Calculated properties

cubic intermetallic TiRh₂In in Fm-3m by PET-OMAD-S (machine-learned potential) → formation energy -0.66 eV per atom
SrCaS2 in P4/mmm by PET-OMAD-S (machine-learned potential) → shear modulus (Hill average) 35.68 GPa, Young's modulus (Hill average) 88.32 GPa, highest zone-centre vibration of the computed cell 249.8 cm⁻¹, energy of mixing from CaS and SrS in the Fm-3m structure 29.08 meV/atom, Poisson's ratio (Hill average) 0.238, longitudinal speed of sound in a polycrystal 5.660 km/s
alpha-calcium fluoride, +1% uniaxial strain along [001] by PBE+D3 → volume 13.9 Å³ per atom [lab value: unstrained CaF2 (Fm-3m): volume 13.59 Å³/atom (298 K, diffraction)]
trigonal intermetallic AgCuRu in P3m1 by PET-OMat-S (machine-learned potential) → bulk modulus 162 GPa
rock-salt BaSe in Fm-3m by DFT-LDA → mean electron effective mass 0.39 electron masses
fluorite ceria, +2.25% biaxial strain in the (001) plane by PET-OMat-S+D3(BJ) (machine-learned potential) → energy relative to the unstrained cell 15.58 meV/atom, mean in-plane stress, positive in tension 8.078 GPa
CdHgSSe in P3m1 by PET-OMAD-S (machine-learned potential) → shear modulus (Hill average) 14.35 GPa, Young's modulus (Hill average) 39.55 GPa, elastic constant C11 74.03 GPa, elastic constant C12 47.77 GPa, elastic constant C13 39.33 GPa, elastic constant C33 85.40 GPa
2H-MoSSe, +1% biaxial strain in the (0001) plane by rev-vdW-DF2 → lattice constant a 3.266 Å, lattice constant c 12.59 Å, density 5.911 g/cm³, mean distance to the nearest neighbour 2.463 Å, shortest distance from Se to its first shell of neighbours 2.541 Å, longest distance from Se to its first shell of neighbours 2.541 Å
half-Heusler titanium cobalt antimonide by PET-OMAD-S (machine-learned potential) → volume 16.4 Å³ per atom
bcc tantalum by SevenNet-0 (machine-learned potential) → volume 18.3 Å³ per atom [lab value: volume 18.01 Å³/atom (diffraction)]
cubic Mg₃InC (magnesium indium carbide) in Pm-3m by DFT (r2SCAN) → density of states within about 0.2 eV of the Fermi level 0.305 states/eV per atom, shear modulus (Hill average) 43.16 GPa, Young's modulus (Hill average) 106.6 GPa, elastic constant C11 122.4 GPa, elastic constant C12 39.50 GPa, elastic constant C44 44.36 GPa
SnGe in P63mc by DFT (PBEsol) → volume 28.5 Å³ per atom
hcp Mg in P63/mmc, at 8 GPa by DFT (PBE) → volume 19.5 Å³ per atom [lab value: Mg (P63/mmc) at ambient pressure: volume 23.24 Å³/atom (diffraction)]
fluorite-type lead fluoride, at 20 GPa by PET-OMAD-S (machine-learned potential) → longitudinal speed of sound in a polycrystal 4.475 km/s, transverse speed of sound in a polycrystal 1.356 km/s, elastic Debye temperature 189.4 K [lab value: PbF2 (cubic, Fm-3m) at ambient pressure: Debye temperature 219 K; PbF2 (fluorite, Fm-3m) at ambient pressure: longitudinal speed of sound 3.407 km/s (298 K, Hill average of single-crystal elastic constants, resonance), transverse speed of sound 1.72 km/s (polycrystal)]
rock-salt strontium oxide by DFT (PBE) → calculated band gap 3.31 eV [lab value: band gap 5.77 eV]
zinc-blende GaP in F-43m, -2.4% biaxial strain in the (001) plane by SCAN → hole mass (harmonic mean over directions) 0.224 m_e, energy relative to the unstrained cell 10.41 meV/atom, mean in-plane stress, positive in tension -3.761 GPa [lab value: unstrained GaP (sphalerite, F-43m): hole mass 0.67 m_e]
Ir3Cu in P-6m2 by DFT (PBEsol) → volume 13.6 Å³ per atom
beta-cristobalite silica in I-42d, -1% biaxial strain in the (001) plane by DFT (PBEsol) → lowest optical phonon at the zone centre (negative if imaginary) 135.2 cm⁻¹
B2 MgAu in Pm-3m, -2.4% uniaxial strain along [001] by DFT (r2SCAN) → resistivity times mean free path, ρλ (in the basal plane) 8.773 10⁻¹⁶ Ω m², resistivity times mean free path, ρλ (along c) 8.751 10⁻¹⁶ Ω m², energy relative to the unstrained cell -0.505 meV/atom, uniaxial stress, positive in tension -0.643 GPa
clausthalite (lead selenide), at 2 GPa by DFT (PBEsol) (remark: without LO-TO splitting) → highest zone-center phonon frequency 68 cm⁻¹ [lab value: PbSe (Fm-3m) at ambient pressure: zone-centre TO phonon 44 cm⁻¹ (300 K)]
orthorhombic Al₃PAsSb in Imm2 by TPSS (remark: doubtful) → mean electron effective mass 0.33 electron masses
tetragonal intermetallic TiCuAl in I4mm by DFT (PBEsol) → resistivity at 300 K 23.0 μΩ cm
tetragonal ordered InP₀.₅As₀.₅ in I-42d by DFT (PBEsol) → lattice constant a 5.984 Å, lattice constant c 11.96 Å, density 5.204 g/cm³, mean distance to the nearest neighbour 2.572 Å
cubic intermetallic AuZn₂ in Fm-3m by DFT (PBEsol) → density of states within about 0.2 eV of the Fermi level 0.357 states/eV per atom, mean Fermi velocity 11.44 10⁵ m/s, elastic constant C11 94.61 GPa, elastic constant C12 96.34 GPa, elastic constant C44 2.37 GPa